First-principles data

Co2PtNi (I4/mmm), -3% biaxial (100) strain at constant perpendicular cell length; rMS-RPBEl; net magnetization 1.2 μB/atom
In2Al2P3As (P-4m2), under uniaxial strain of +3% in the [110] direction, other dimensions fixed; HSE; lowest zone-centre optic mode frequency (negative when imaginary) 57.56 cm⁻¹
Ti2CuAl3 (Cmmm); PET-OMat-S (machine-learned potential) (remark: without LO-TO splitting); top zone-centre optical mode 347 cm⁻¹
Ti2Co3NiAl6 (I4mm); HISS; DOS near EF (about ±0.4 eV) 0.276 states/eV per atom
Y2Se3 (C2/m); HSE; computed direct gap Eg,dir 2.555 eV
ordered AlP0.75Sb0.25 (R3m); r2SCAN+rVV10; computed direct gap Eg,dir 1.082 eV
Ti3In (Pm-3n); r²SCAN; DOS near EF (about ±0.2 eV) 1.242 states/eV per atom
AgCuSn (I4mm); HSE; lowest zone-centre optic mode frequency (negative when imaginary) 85.64 cm⁻¹
Zr4PtCu (Cmmm); HSE; computed band gap 0.0 eV
Al2In2N2PAs (Pmm2); r²SCAN; DOS near EF (about ±0.2 eV) 0.143 states/eV per atom
ferruccite (NaBF4) (Cmcm); PBE0; atomic volume 12 Å^3/atom [measured: volume = 12.11 Å³/atom (diffraction)]
Al6NP4As (P3m1); r²SCAN; heat of formation -0.7 eV atom⁻¹
Ga3AlPBi3 (Pmm2); HSE; atomic volume 29 Å^3/atom
YGa4ScN6 (P3m1); GGA-PBEsol; lowest zone-centre optic mode frequency (negative when imaginary) 32.65 cm⁻¹; mean clamped-ion dielectric constant 6.567; orientationally averaged refractive index in the long-wavelength limit 2.562; ne − no -0.070
SrCa2PbTeSe3 (Pm); LDA; heat of formation -1.6 eV atom⁻¹
CaPtCuSi2 (I-4m2); HSE; atomic volume 17 Å^3/atom
Hf3Sn (Pm-3m); N12; atomic volume 21 Å^3/atom
CsCdP (P63/mmc); vdW-DF3-opt1; bulk modulus 32 GPa
CsHSe (Pm); AK13; mean clamped-ion dielectric constant 2.959; orientationally averaged refractive index in the long-wavelength limit 1.720
wurtzite MgTe, +3% biaxial (0001) strain at constant perpendicular cell length; r²SCAN; average nearest-neighbour interatomic distance 2.841 angstrom; min. Te–1NN distance 2.841 angstrom; maximum first-shell bond length around tellurium 2.860 angstrom
Cd2Mg3ZnTe6 (P1); TASK; CBM effective mass 0.22 m₀
CuCo2Al3 (P4/mmm); GGA-PBEsol; atomic volume 12 Å^3/atom
PbCdSn2Se4 (C2/m), -1.5% biaxial strain in the (010) plane; HSE (remark: without LO-TO splitting); top zone-centre optical mode 158 cm⁻¹
CsKLi2O2 (Cm); N12; CBM effective mass 0.47 m₀